Simulation summary

## Mg₄Se₃S in #221
DFT (PBEsol) results
calculated electronic band gap: 1.9 eV

## BaMn₂Sn₂ in #139
PBEsol+DMFT results
calculated electronic band gap: 0.0 eV

## Nb3Mo3AlSn in R3
HSE06 hybrid DFT results
calculated electronic band gap: 0.0 eV

## CdZn₂Se₃ in #156, under 1.5 GPa pressure
HISS results
calculated electronic band gap: 2.3 eV

## SbTeS₂ in #1, in the AsTeS₂ lattice
r²SCAN+D3(BJ) results
calculated electronic band gap: 0.9 eV

## Ti₄TaIr₃ in #139
HISS results
calculated electronic band gap: 0.0 eV

## Hf5Ta in P-62m
optB88-vdW results
calculated electronic band gap: 0.0 eV

## TaNO in C2/m, -2.4% biaxial strain in the (001) plane
r2SCAN meta-GGA results
calculated electronic band gap: 2.6 eV
experiment: unstrained TaNO (C2/m): band gap 2.03 eV (powder, optical)

## NaBe4As3 in R-3m
r²SCANh results
calculated electronic band gap: 1.4 eV

## HfIrSb in F-43m, on the lattice of TiIrSb
HSE06 hybrid DFT results
calculated electronic band gap: 2.4 eV

## RbNbO3 in R3m
HSE06 hybrid DFT results
calculated electronic band gap: 4.2 eV

## tantalum disulfide in #166, -2.4% isotropic strain within the (0001) plane
OFR2 results
calculated electronic band gap: 0.0 eV

## V2CAl in R-3m
HSE06 hybrid DFT results
calculated electronic band gap: 0.0 eV
experiment: V2CAl (MAX phase): band gap 0 eV (metallic, no gap)

## YSn₂N₃ in #139
r²SCAN+SOC results
calculated electronic band gap: 0.0 eV

## perovskite lanthanum lutetium oxide
r²SCAN+D3(BJ)-ATM results
calculated electronic band gap: 4.6 eV
experiment: optical gap 5.6 eV (perovskite)

## ScIn₂AlN₄ in #38, under 12 GPa pressure
PBE0 results
calculated electronic band gap: 3.3 eV

## Sr3Bi2S4Te2 in R-3m
HISS results
calculated electronic band gap: 1.7 eV

## Mg2Al2Te4Se in P-3m1, +0.5% uniaxial strain along [1-100]
HSE06+D3 results
calculated electronic band gap: 1.5 eV

## Ta₅Co in #123
HSE06 hybrid DFT results
calculated electronic band gap: 0.0 eV

## MgCd₃S₄ in #156, +3% strain along [0001], no Poisson relaxation
DFT-LDA results
calculated electronic band gap: 1.2 eV

## ZrTi4C5 in I4/m
HSE12s results
calculated electronic band gap: 0.0 eV

## AlSn3Cu2 in Fmm2, -3.6% uniaxial strain along [010]
HSE06 hybrid DFT results
calculated electronic band gap: 0.0 eV

## MgTiRu2 in P4/mmm
r2SCAN meta-GGA results
calculated electronic band gap: 0.0 eV

## zinc sulphide in #156, -1% isotropic strain within the (101̄0) plane
v2-sregTM results
calculated electronic band gap: 2.4 eV
experiment: unstrained ZnS (cubic, F-43m): band gap 3.8 eV (single crystal)

## CaFe2O4-type strontium indate, -0.8% isotropic strain within the (001) plane
HSE06 hybrid DFT results
calculated electronic band gap: 3.6 eV
experiment: unstrained SrIn2O4 (orthorhombic, Pnma): band gap 3.67 eV (powder, diffuse reflectance)

## orthorhombic lanthanum yttrium oxide in #62
GW (G0W0@HSE06) results
calculated electronic band gap: 7.0 eV

## Sr₅MgS₆ in #12
HSE06 hybrid DFT results
calculated electronic band gap: 3.5 eV

## InGaSe₂ in #15
DFT (PBEsol) results
calculated electronic band gap: 0.0 eV

## CsNaZn₂Sb₂ in #164
r2SCAN meta-GGA results
calculated electronic band gap: 1.0 eV

## TiRh₂Li in #123
r²SCAN+rVV10 results
calculated electronic band gap: 0.0 eV

## CuInSb in #69
HSE06 hybrid DFT results
calculated electronic band gap: 0.0 eV

## La₂PdSi in #38
r2SCAN meta-GGA results
calculated electronic band gap: 0.0 eV